{"formula": "Ba2ZnN2", "sg": "I4/mmm, no. 139", "xc": "HSE06 with spin-orbit coupling", "difference between the direct and fundamental band gaps (HSE06+SOC) [eV]": 0.11, "Eg(HSE06) − Eg(HSE06+SOC) [eV]": 0.07}
{"formula": "Cu5Si2S7", "sg": "C2, no. 5", "xc": "PBE", "ΔHf [eV per atom]": -0.45}
{"formula": "cubic spinel CaFe2O4", "lab value": "CaFe2O4 (Pnma): ordered moment 4 μB (for Fe, 4.2 K)", "xc": "r2SCAN+U", "highest magnetic moment on any atom [μB]": 4.02, "spontaneous magnetization [T]": 0.00, "energy of the lowest non-ferromagnetic order relative to the ferromagnetic state [meV per magnetic atom]": -17}
{"formula": "CaVF5", "sg": "C2/c, no. 15", "xc": "a study of an altermagnet's splitting in HSE06 (with r2SCAN+U's k-mesh correction)", "HSE06-calculated average altermagnetic (AM) splitting of opposite-spin bands [eV]": 0.009}
{"formula": "Cs2NiSb2", "sg": "Pmma", "xc": "r²SCAN", "net spin moment [μB per atom]": 0.00}
{"formula": "NaTlCl2", "sg": "R-3m, no. 166", "xc": "r²SCAN", "calculated direct gap Eg^dir [eV]": 4.07}
{"formula": "PbYVWO8", "sg": "I-4, no. 82", "xc": "HSE06", "calculated direct gap Eg^dir [eV]": 3.86}
{"formula": "Li2MnO2F", "sg": "C2/m, no. 12", "xc": "r2SCAN+U", "volume [Å^3/atom]": 8.9}
{"formula": "LiMn2CuN", "sg": "P4/mmm, no. 123", "xc": "PBE", "volume [Å^3/atom]": 11.1}
{"formula": "Cs3LaBr6", "sg": "R3, no. 146", "xc": "r2SCAN0", "calculated direct gap Eg^dir [eV]": 6.77, "theoretical density [g cm⁻³]": 3.49, "energy above the lowest-energy combination of other phases [meV atom⁻¹]": 32}
{"formula": "Cs2BeHBr3", "sg": "P21/c", "xc": "r2SCAN+rVV10", "theoretical density [g cm⁻³]": 3.87, "energy above the lowest-energy combination of other phases [meV atom⁻¹]": 64, "E_coh [eV per atom]": 3.17}
{"formula": "CsNiO3", "sg": "P63/mmc, no. 194", "xc": "r2SCAN+U", "theoretical density [g cm⁻³]": 4.76, "energy above the lowest-energy combination of other phases [meV atom⁻¹]": 212, "electronic DOS g(EF) [per eV per atom]": 0.74}
{"formula": "RbCuF3", "sg": "C2/c, no. 15", "xc": "r²SCAN", "ΔHf [eV per atom]": -2.32}
{"formula": "ZrCoAs", "sg": "Pnma", "xc": "r²SCAN", "remark": "the magnetic order is undecided", "highest magnetic moment on any atom [μB]": 0.39, "spontaneous magnetization [T]": 0.00, "magnitude of the spin polarisation of the Fermi-level density of states [%]": 0.0, "energy of the lowest non-ferromagnetic order relative to the ferromagnetic state [meV per magnetic atom]": -2}
{"formula": "FeSbO3", "sg": "C2/c, no. 15", "xc": "r²SCAN", "theoretical density [g cm⁻³]": 4.92, "energy above the lowest-energy combination of other phases [meV atom⁻¹]": 49, "E_coh [eV per atom]": 4.64}
{"formula": "Cs2RbLiS2", "sg": "P21/m", "xc": "r²SCAN", "theoretical density [g cm⁻³]": 3.46, "energy above the lowest-energy combination of other phases [meV atom⁻¹]": 35, "E_coh [eV per atom]": 2.87}
{"formula": "KFeO2", "sg": "Pna21, no. 33", "lab value": "KFeO2 (Pbca): volume 15.55 Å³/atom (diffraction), formation enthalpy -691 kJ/mol (298 K, thermochemical tables)", "xc": "a learned potential, on a structure that the potential relaxed and DFT didn't", "volume of the MLFF-optimized structure without DFT optimization [Å^3/atom]": 15.85, "MLIP formation energy (MLIP-relaxed structure, no DFT relaxation) [eV per atom]": -1.809, "energy relative to competing phases from a machine-learning potential, on a geometry optimized with the potential but not with DFT [meV atom⁻¹]": 7}
{"formula": "CsBiTe2", "sg": "P63/mmc, no. 194", "xc": "r2SCAN+rVV10", "G-modulus [GPa]": 15.5, "Young's modulus (Y) [GPa]": 39.3}
{"formula": "NaCrH4", "sg": "P21, no. 4", "xc": "a study of an altermagnet's splitting in HSE06 (with r2SCAN's k-mesh correction)", "HSE06-calculated average altermagnetic (AM) splitting of opposite-spin bands [eV]": 0.072}
{"formula": "Cs3LuBr6", "sg": "P21/c, no. 14", "xc": "HSE06", "calculated direct gap Eg^dir [eV]": 5.83}
{"formula": "Ra3Bi2O7", "sg": "I4/mmm, no. 139", "xc": "r²SCAN", "volume [Å^3/atom]": 18.4}
{"formula": "VN2Br2", "sg": "Immm, no. 71", "xc": "HSE06+D3", "volume [Å^3/atom]": 21.5}
{"formula": "LuGaF6", "sg": "Fm-3m, no. 225", "xc": "r2SCAN0", "net spin moment [μB per atom]": 0.00}
{"formula": "RbCd2Zn2Sb3", "sg": "P4mm, no. 99", "xc": "r2SCAN+rVV10", "G-modulus [GPa]": 9, "Young's modulus (Y) [GPa]": 25}
{"formula": "CrFeB", "sg": "Ima2, no. 46", "xc": "PBE", "ΔHf [eV per atom]": -0.35}
{"formula": "Cs4TlIn2", "sg": "I4/m", "case": "no spin", "xc": "PBE", "ΔHf [eV per atom]": -0.05}
{"formula": "Ca2ReTcO6", "sg": "P21, no. 4", "xc": "r²SCAN", "net spin moment [μB per atom]": 0.00}
{"formula": "Pr4N2Se3", "sg": "C2/c, no. 15", "xc": "HSE06 under pressure (with r2SCAN's cells and pressures)", "remark": "4f levels left out", "HSE06 minimum direct gap deformation potential dE_g^dir/d ln V [eV]": 1.57}
{"formula": "BiBr3", "sg": "P21/c, no. 14", "lab value": "density 5720 kg/m³ (298 K)", "xc": "r2SCAN+D4", "theoretical density [g cm⁻³]": 5.70, "energy above the lowest-energy combination of other phases [meV atom⁻¹]": 24}
{"formula": "Li4Al3F13", "sg": "P-43m, no. 215", "xc": "PBE", "volume [Å^3/atom]": 27.1}
{"formula": "TiCrSi", "sg": "P4/nmm, no. 129", "xc": "r²SCAN", "theoretical density [g cm⁻³]": 4.91, "E_coh [eV per atom]": 4.80, "electronic DOS g(EF) [per eV per atom]": 0.56}
{"formula": "Na2Hg2MnS4", "sg": "P42/n, no. 86", "xc": "PBE", "theoretical density [g cm⁻³]": 3.92, "energy above the lowest-energy combination of other phases [meV atom⁻¹]": 73, "E_coh [eV per atom]": 2.63}